| Crystal | Symmetry | System | Theory | Remark | Result | expt. |
|---|---|---|---|---|---|---|
| rhombohedral lithium nickel dioxide | - | +1.2% biaxial strain in the (0001) plane | GGA-PBEsol | - | lattice constant a 2.892 Å; lattice constant c 13.87 Å; density 4.840 g/cm³; mean distance to the nearest neighbour 1.994 Å; shortest distance from Ni to its first shell of neighbours 1.954 Å; longest distance from Ni to its first shell of neighbours 1.954 Å | unstrained LiNiO2 (R-3m): density 4.8 g/cm³; unstrained LiNiO2 (α-NaFeO2 type, R-3m): a = 2.878, c = 14.19 Å |
| Pt2Ga | P-62m | - | PET-OMat-S (machine-learned potential) | - | lowest optical phonon at the zone centre (negative if imaginary) 43.53 cm⁻¹ | - |
| HfZr₂N₃ | P2₁/m, no. 11 | +1% uniaxial strain along [100] | GGA-PBE | - | lattice constant a 5.668 Å; lattice constant b 3.226 Å; lattice constant c 7.902 Å; density 9.263 g/cm³; mean distance to the nearest neighbour 2.265 Å; shortest distance from Zr to its first shell of neighbours 2.291 Å | - |
| Ca3Zn4As4 | Immm | at 10 GPa | MACE-MPA-0 (machine-learned potential) | - | volume 19 Å³/atom | - |
| CoMnCSe | Pmn2₁, no. 31 | - | GGA-PBEsol | - | density of states within about 0.2 eV of the Fermi level 0.469 states/eV per atom; spin polarisation near the Fermi level 26.54 %; largest spin moment on one atom 1.749 μB | - |
| dicobalt germanide | Pnma, no. 62 | - | PET-OMat-S (machine-learned potential) | - | volume 12 Å³/atom | - |
| ZrGe3O8 | C222 | -3% biaxial strain in the (100) plane | rigid-ion Morse (force field) | - | volume 11 Å³/atom | - |
| half-Heusler ScNiSb | F4̄3m, no. 216 | - | GGA-PBE | - | theoretical band gap 0.3 eV | band gap 0.38 eV (Arrhenius fit of resistivity) |
| Mn₂AlNbS₆ | R3, no. 146 | - | GGA-PBE | - | formation energy -0.8 eV/atom | - |
| Bi₃FeO₆ | P31c, no. 159 | - | PBE+U | - | magnetic moment 0.0 μB/atom | - |
| CoZnAsBr | R3m, no. 160 | -2.4% biaxial strain in the (0001) plane | PET-MAD-S 1.6 (machine-learned potential) | - | volume 20 Å³/atom | - |
| MgZnSn₄O₁₀ | Amm2, no. 38 | +1% biaxial strain in the (001) plane | r²SCAN | - | volume 13 Å³/atom | - |
| RuCoNi₂Si₈ | P4mm, no. 99 | -4.5% biaxial strain in the (100) plane, other dimensions held | DFT-LDA | - | theoretical band gap 0.0 eV | - |
| Ag₃In | P3̄m1, no. 164 | - | GGA-PBEsol | doubtful | density of states within about 0.2 eV of the Fermi level 0.259 states/eV per atom; mean Fermi velocity 11.82 10⁵ m/s | - |
| WMoTe₄ | Cm, no. 8 | +1% biaxial strain in the (100) plane | rev-vdW-DF2 | - | energy relative to the unstrained cell 2.082 meV/atom; mean in-plane stress, positive in tension 1.395 GPa | - |
| CoAl₇ | Pmmm, no. 47 | +1.5% biaxial strain in the (001) plane | GGA-PBE | - | volume 15 Å³/atom | - |
| Pt5RuGe2Si | Pm | +2% biaxial strain in the (100) plane | GGA-PBEsol | - | theoretical band gap 0.0 eV | - |
| Co6Pd | P-3m1 | - | GGA-PBEsol | - | magnetic moment 1.4 μB/atom | - |
| A15 Ta₃Au | Pm3̄n, no. 223 | -0.75% biaxial strain in the (001) plane | PET-OMat-S (machine-learned potential) | - | volume 18 Å³/atom | unstrained Ta3Au (Pm-3n): volume 17.78 Å³/atom (diffraction) |
| FeIrNi₂ | Pmm2, no. 25 | - | GGA-PBE | - | lattice constant a 3.624 Å; lattice constant b 3.682 Å; lattice constant c 7.293 Å; density 12.47 g/cm³; mean distance to the nearest neighbour 2.534 Å; shortest distance from Ir to its first shell of neighbours 2.565 Å | - |
| dibismuth triselenide | - | 2D sheet | r2SCAN+D3(BJ) | - | theoretical smallest direct gap 1.535 eV | - |
| rubidium hexaiodostannate(IV) | Fm3̄m, no. 225 | - | HSE06@PBE | - | theoretical band gap 0.8 eV | - |
| CdSeMoO₆ | - | 2D sheet, +1.5% biaxial strain in its plane | HSE06@PBE | - | theoretical band gap 5.0 eV | - |
| B1 strontium monosulfide | - | - | GGA-PBE | - | volume 28 Å³/atom | volume 27.26 Å³/atom (diffraction) |